Q: What does RPBE give for the SnPtSi(0001) surface in No. 166 (remark: on (0001), nearest to Pt and Sn)?
A: The DFT-RPBE H2 dissociation barrier starting from the gas-phase molecule is 1.18 eV, the RPBE transition-state energy for H2 dissociation is 1.18 eV and the RPBE dissociative adsorption energy of H2 (adjacent fragments) is 0.91 eV.

Task: estimate the r2SCAN meta-GGA result for In2AuEu in No. 63 (remark: the magnetic order is undecided).
Answer: net spin moment 1.77 μ_B/atom

Task: estimate the r²SCAN+rVV10 result for KAg2AsO4 in I-42m.
Answer: volume 14.9 Å3/atom
Experiment gives it a volume of 15.42 Å³/atom (293 K, diffraction).

Q: What does r2SCAN meta-GGA give for Mo3Mg2O8 in No. 186?
A: The incompressibility is 180 GPa.

Task: estimate the an optimally tuned hybrid (PBE-based) result for alpha-TiY2O5.
Answer: tuned amount of Fock exchange in the short range 27.3 % and quadratic spread of the Wannier function used to tune the functional 1.22 Å²

Task: estimate the r²SCAN+U result for Li2MnF4 in C2/c.
Answer: ΔHf -3.05 eV/atom

Q: What does r2SCAN meta-GGA give for the NbTiC2(31-1) surface in No. 12?
A: The E_surf is 1.63 J/m².

Q: What does r²SCAN+rVV10 give for the Zr3SiO(131) surface in No. 63?
A: The E_surf is 2.05 J/m².

Q: What does r2SCAN meta-GGA give for AlFe2B2 MAB phase?
A: The calculated bandgap energy is 0.00 eV.
In experiments on it, the band gap is 0 eV (metallic, no gap).

Task: estimate the r2SCAN meta-GGA result for the Ni3La3Sb4(110) surface in No. 220 (non-spin-polarized).
Answer: E_surf 0.87 J/m²

Task: estimate the r2SCAN meta-GGA result for Sn4Rh2La in No. 62.
Answer: incompressibility 100 GPa

Task: estimate the r²SCAN+rVV10 result for Ag2SiTe2Se in No. 36.
Answer: volume 27.9 Å3/atom

Task: estimate the r2SCAN meta-GGA result for AgLaSi2 in No. 63.
Answer: rigidity modulus 58 GPa and Young's modulus (Y) 143 GPa

Q: What does r2SCAN meta-GGA give for Zr2SiAs3 in Pmn21?
A: The crystallographic density Dx is 6.48 g/cm^3, the energy relative to the most stable decomposition products is 22 meV/atom, the cohesive energy of the solid is 5.01 eV/atom and the N(EF) is 0.19 per eV per atom.

Q: What does r²SCAN+rVV10 give for CdCuAgSiTe4 in No. 82?
A: The shallow-donor binding energy in the hydrogenic effective-mass approximation is 8.0 meV, the effective Bohr radius of a hydrogenic donor is 72.6 Å and the total (electronic + ionic) dielectric constant ε0 for screening of a point charge is 12.4.

Q: What does r²SCAN+U+rVV10 give for scheelite-type BaMoO4 in I41/a?
A: The net spin moment is 0.00 μ_B/atom.